Simulation summary

Crystal  Symmetry  Functional  Bulk elastic modulus [GPa]  measured
CrSb2  C2/c, no. 15  DFT (r2SCAN)  49  CrSb2 (I4/mcm): bulk modulus = 77 GPa (synchrotron powder XRD in a diamond anvil cell)
CdZn3Se4  Amm2, no. 38  r²SCAN+rVV10  63  -
Sc2SbSe  R-3m, no. 166  DFT (r2SCAN)  76  -
Ba2Nd2Fe4O11  Cmmm  r²SCAN+U  159  -
La2MnFeO6  P-1, no. 2  r²SCAN+U  169  -
C20H17N3O3  P1, no. 1  r²SCAN+rVV10  14  -
LaCo2AsN  Cmcm, no. 63  DFT (r2SCAN)  139  -
LaFe2B6  Immm, no. 71  DFT (r2SCAN)  193  -
InAsO4  I41/a, no. 88  DFT (r2SCAN)  162  -
CaLaPdAg  F-43m, no. 216  DFT (r2SCAN)  59  -
A15 V3Pt  -  DFT (r2SCAN)  212  -
RbMnF4·H2O  C2/c, no. 15  r²SCAN+U  26  -
WOI3  P42/mnm, no. 136  r²SCAN+U+rVV10  30  -
Ba9Sr4Ca2  P-3m1, no. 164  DFT (r2SCAN)  10  -
NiPtGa6  C2/m, no. 12  DFT (r2SCAN)  83  -
FeZrTaO6  P42nm, no. 102  r²SCAN+U  216  -